Computed values

According to DFT-HSE06, Pd2InHf in P4/mmm has a calculated bandgap energy of 0.00 eV. In experiments on Pd2InHf (Heusler, Fm-3m), the band gap is 0 eV (a metal, no gap).
According to DFT (LDA), CsKYInCl6 in R3 has a calculated bandgap energy of 3.33 eV.
At the DFT-HSE06 level, HfCoNiSi$_{3}$ in R3m (-0.5% biaxial strain in the (0001) plane) shows a calculated bandgap energy of 0.00 eV.
At the DFT-HSE06 level, LiRhSe$_{2}$ in R$\bar{3}$m shows a calculated bandgap energy of 1.52 eV.
At the DFT-HSE06 level, ordered Zn$_{0.75}$Hg$_{0.25}$S$_{0.75}$Te$_{0.25}$ in Pmm2 shows a calculated bandgap energy of 0.92 eV.
At the DFT-HSE06 level, β-MgAgSb (+2.25% biaxial strain in the (100) plane, other dimensions held) shows a calculated bandgap energy of 0.00 eV. When unstrained MgAgSb (I-4c2) is measured, the band gap is 0.16 eV (estimate from experiment).
According to r2SCANh, ZnGeO$_{3}$ in Amm2 (+2.4% uniaxial strain along [010]) has a calculated bandgap energy of 3.00 eV.
At the DFT (LDA) level, Ca$_{5}$Ga in P4/mmm shows a calculated bandgap energy of 0.00 eV.
According to evGW@r2SCAN, RbSnBr$_{3}$ in R$\bar{3}$c has a calculated bandgap energy of 2.16 eV.
At the N12 level, VNbP$_{2}$ in Pmc2$_{1}$ shows a calculated bandgap energy of 0.00 eV.
At the PBE0-1/3+SOC level, RbIO$_{3}$ in Pmn2$_{1}$ (on the lattice of CsIO3) shows a calculated bandgap energy of 5.88 eV. In experiments on unstrained RbIO3 (R3m), the optical gap is 4.0 eV (at an unstated temperature).
According to DFT-HSE06, Al$_{3}$BP$_{3}$Sb in Pmm2 (on the lattice of Al3BP3As) has a calculated bandgap energy of 0.00 eV.
At the HSEsol level, LiO$_{8}$ in C2 shows a calculated bandgap energy of 0.00 eV.
At the DFT-HSE06 level, ordered Ba$_{0.5}$Sr$_{0.5}$ZnSi in P$\bar{3}$m1 shows a calculated bandgap energy of 0.00 eV.
At the vdW-DF3-opt2 level, WPd$_{3}$ in P6$_{3}$/mmc shows a calculated bandgap energy of 0.00 eV.
At the DFT-HSE06 level, Nb2W2C3 in R3m shows a calculated bandgap energy of 0.00 eV.
At the DFT-HSE06 level, Mg$_{2}$TiO$_{4}$ in C2/m (on the lattice of Mg2ZrO4) shows a calculated bandgap energy of 4.09 eV.
According to DFT-HSE06, Hf$_{3}$Ge$_{3}$N$_{8}$ in R$\bar{3}$m has a calculated bandgap energy of 2.51 eV.
At the HSE03 level, Sn4SSeTe2 in R3m shows a calculated bandgap energy of 0.28 eV.
According to DFT-PBEsol, Cs$_{2}$K$_{2}$ZnBi$_{2}$ in R$\bar{3}$m has a calculated bandgap energy of 0.54 eV.
According to HSE06+D3(BJ), ordered SbSeBr$_{0.25}$Cl$_{0.75}$ in P3m1 (-3.6% uniaxial strain along [1-100], other dimensions held) has a calculated bandgap energy of 1.40 eV.
According to rVV10, Cu$_{2}$PbCl$_{6}$ in R3 has a calculated bandgap energy of 0.00 eV.
At the DFT-PBEsol level, Li5HF4 in R-3m (+1% biaxial strain in the (0001) plane) shows a calculated bandgap energy of 5.06 eV.
According to DFT-HSE06, CaAl$_{2}$C$_{2}$ in P$\bar{3}$m1 (-3.6% biaxial strain in the (0001) plane) has a calculated bandgap energy of 1.58 eV.